How well do first-principles methods describe LuPd3B (Pm-3m)?

### Volume
| source | value | notes |
|---|---|---|
| expt. | 13.68 Å³/atom | diffraction |
| HISS | 15.4 Å³/atom | calculated |
| LDA+U | 14.69 Å³/atom | calculated |
| PET-OMat-S (machine-learned potential) | 15.64 Å³/atom | calculated |
| GGA-PBEsol | 15.13 Å³/atom | calculated |
| MACE-MPA-0 (machine-learned potential) | 15.58 Å³/atom | calculated |
| HSE06 | 15.47 Å³/atom | calculated |
| r²SCAN | 15.39 Å³/atom | calculated |

### Lattice constant a
| source | value | notes |
|---|---|---|
| expt. | 4.09 Å | diffraction |
| GGA-PBEsol | 4.229 Å | calculated |